Computed values

Compound, Space group, System, Functional, Remark, Result, experiment
Ba2SnTiO6, "Fm-3m, #225", -2% biaxial strain in the (001) plane, PBE, -, energy difference ΔE with respect to the unstrained lattice 11.07 meV/atom; average of the two in-plane principal stresses (tension taken as positive) -6.448 GPa, -
Hf2SSe3, P3m1, -, PBE+D3(BJ), -, G_H 27.30 GPa; Hill-averaged Young's modulus 66.00 GPa; C11 127.6 GPa; C12 24.89 GPa; C13 8.96 GPa, -
defect chalcopyrite cadmium indium telluride, -, -, PBE, doubtful, total (electronic + ionic) dielectric constant 13, -
Li2AsPS6, "Cm, #8", +2% biaxial strain in the (100) plane, GW (G0W0 from PBE), -, computed E_g (direct) 3.281 eV, -
AgNiAsCl, "R3m, #160", at 5 GPa, PBE+rVV10L, -, atomic volume 17 Å³/atom, -
TaIrO4, "P2_1/c, #14", at 15 GPa, PBEsol, doubtful: the gap is so narrow that the bands may be inverted, m_e* 0.99 mₑ, -
LiZrNbAg, "Pmm2, #25", +2% biaxial strain in the (100) plane, PET-OMat-S (machine-learned potential), -, energy difference ΔE with respect to the unstrained lattice 6.725 meV/atom; average of the two in-plane principal stresses (tension taken as positive) 2.868 GPa, -
SbNbO4, "Cmmm, #65", -, PBEsol, -, computed E_g (direct) 0.491 eV, SbNbO4 (Pna21): band gap 3.12 eV (powder)
ScSb3STe5, R3m, -, MACE-MPA-0+D3(BJ) (machine-learned potential), -, formation energy -0.4 eV atom⁻¹, -
AlB2-type vanadium diboride, "P6/mmm, #191", "+1.6% uniaxial strain along [1-100], other dimensions held", PBEsol, without LO-TO splitting, highest Γ-point phonon frequency 923 cm-1, -
Bi2FeAlO6, "R3, #146", -, SCAN, doubtful: it includes the strain energy of another functional's geometry, formation energy -1.8 eV atom⁻¹, -
NiFe, "Pm-3m, #221", -, r2SCAN, -, magnetic moment 1.9 Bohr magnetons per atom, "NiFe (alloy, Fm-3m): saturation moment per atom 1.64 μB (magnetic induction)"
ordered CdS0.5Se0.5, "P-4m2, #115", +3% biaxial strain in the (001) plane, r2SCAN, -, atomic volume 28 Å³/atom, -
Sr2TiMnO6, "Fm-3m, #225", -2.4% biaxial strain in the (001) plane, LDA, -, largest local magnetic moment (spin contribution) 2.479 μ_B; average of the two in-plane principal stresses (tension taken as positive) -10.27 GPa, -
ordered Hf0.25Ti0.75O2, "Immm, #71", +1% uniaxial strain along [010], GFN1-xTB (tight binding), -, atomic volume 10 Å³/atom, -
Ga2InAsSb2, "I-4m2, #119", +3% shear strain between [001] and [110], MACE-MPA-0 (machine-learned potential), -, energy difference ΔE with respect to the unstrained lattice -1.639 meV/atom; shear component of the stress tensor -0.079 GPa, -